DFT results

With hybrid DFT (HSE06), we obtain for AgPbBi (No. 12) (remark: doubtful: the cells may differ in a second way, such as a distortion that only some of them made, so their differences needn't come from the stated change) a density of states within about 0.2 eV of the Fermi level of 0.287 states/eV per atom.

Calculations on Fe₂TaGe (No. 225) with DFT-PBEsol yield a net moment of 0.25 μB per atom.

With hybrid DFT (HSE06), we obtain for ScPt₆Cu (No. 123) a volume of 15.0 Å³ per atom.

With DFT-PBEsol, we obtain for Pd₃Au₃Cu₃InSn₂ (No. 2) a longitudinal speed of sound in a polycrystal of 3.888 km/s, a transverse speed of sound in a polycrystal of 1.546 km/s and an elastic Debye temperature of 207.6 K.

With DFT (LDA), we obtain for BaSrCa₂Sn₂ (No. 31) a volume of 33.9 Å³ per atom.

With DFT-PBEsol, we obtain for LaSc₂NC₂ (No. 164) a lowest optical phonon at the zone centre (negative if imaginary) of 114.1 cm⁻¹.

With DFT-PBEsol, we obtain for FrKTiCl₆ (No. 216) a Poisson's ratio (Hill average) of 0.302, a longitudinal speed of sound in a polycrystal of 2.418 km/s, a transverse speed of sound in a polycrystal of 1.289 km/s and an elastic Debye temperature of 140.5 K.

Calculations on Sr₂MgAg (No. 99) with PET-OMAD-S (machine-learned potential) yield a lowest optical phonon at the zone centre (negative if imaginary) of 57.33 cm⁻¹.

Calculations on Y₂Sc (No. 63) with DFT (LDA) yield a density of states within about 0.4 eV of the Fermi level of 1.649 states/eV per atom.

With r2SCAN+D4, we obtain for InAsS3 (C2/m) (remark: doubtful: it includes the strain energy of another functional's geometry) an energy of formation of -0.39 eV per atom.

Calculations on AgInTe₂ (No. 122) (-1.6% (100) biaxial strain) with hybrid DFT (HSE06) (remark: without LO-TO splitting) yield a top optical phonon of 170 cm⁻¹. In experiments on unstrained AgInTe2 (I-42d), the highest zone-centre phonon is 168 cm⁻¹ (far-infrared reflectivity).

Calculations on CuCrSe₂ (No. 160) with DFT-PBEsol yield a density of states within about 0.2 eV of the Fermi level of 0.176 states/eV per atom, a mean Fermi velocity of 1.893 10⁵ m/s, a spin polarisation near the Fermi level of 83.85 % and a largest spin moment on one atom of 2.888 μB.

Calculations on Cd₂Hg₂SeTe₃ (No. 156) with SCAN0 yield a calculated band gap of 1.02 eV.

With HSE12s, we obtain for δ-AuSn (P63/mmc) a lowest optical phonon at the zone centre (negative if imaginary) of 49.92 cm⁻¹.

With DFT (LDA), we obtain for Ba2BO3Br (P321) a volume of 22.9 Å³ per atom.

With Stillinger-Weber (force field), we obtain for CdHg3SSeTe2 (Amm2) a volume of 30.0 Å³ per atom.

With DFT-PBEsol, we obtain for Y₂SbTe (No. 160) a resistivity times mean free path, ρλ (mean over directions) of 21.95 10⁻¹⁶ Ω m², a resistivity times mean free path, ρλ (in the basal plane) of 17.46 10⁻¹⁶ Ω m², a resistivity times mean free path, ρλ (along c) of 45.13 10⁻¹⁶ Ω m², a Poisson's ratio (Hill average) of 0.269, a longitudinal speed of sound in a polycrystal of 4.253 km/s and a transverse speed of sound in a polycrystal of 2.390 km/s.

With HISS, we obtain for WIr2Ni (I4/mmm) a volume of 13.4 Å³ per atom.

Calculations on TiCu3 (P4/mmm) with PET-OMat-S (machine-learned potential) yield a shear modulus (Hill average) of 31.03 GPa, a Young's modulus (Hill average) of 85.88 GPa, a highest zone-centre vibration of the computed cell of 219.3 cm⁻¹ and a Poisson's ratio (Hill average) of 0.384.

Calculations on Mg₂CuInSe₄ (No. 121) with PET-OMAD-S (machine-learned potential) yield an elastic constant C44 of 22.64 GPa, a Poisson's ratio (Hill average) of 0.360, a longitudinal speed of sound in a polycrystal of 4.064 km/s, a transverse speed of sound in a polycrystal of 1.899 km/s and an elastic Debye temperature of 217.4 K.

With DFT (r2SCAN), we obtain for NbMoRhAl (No. 99) a volume of 15.4 Å³ per atom.

Calculations on Ce₂NBi (No. 129) with DFT-PBEsol yield a lowest optical phonon at the zone centre (negative if imaginary) of 45.68 cm⁻¹.

Calculations on NbTiZnIn (No. 99) (cell parameters taken from HfTiZnIn) with DFT-PBEsol yield a resistivity from phonons at 300 K (in the basal plane) of 19.27 μΩ cm, a resistivity from phonons at 300 K (along c) of 92.06 μΩ cm, an electron-phonon coupling constant λ of 0.280 and an electrons' mean free path at 300 K of 6.463 nm.

With MACE-MPA-0 (machine-learned potential), we obtain for Ba₂As (No. 139) (+3% biaxial strain parallel to (100), zero out-of-plane strain) an energy relative to the unstrained cell of 14.09 meV/atom and a mean in-plane stress, positive in tension of 1.820 GPa.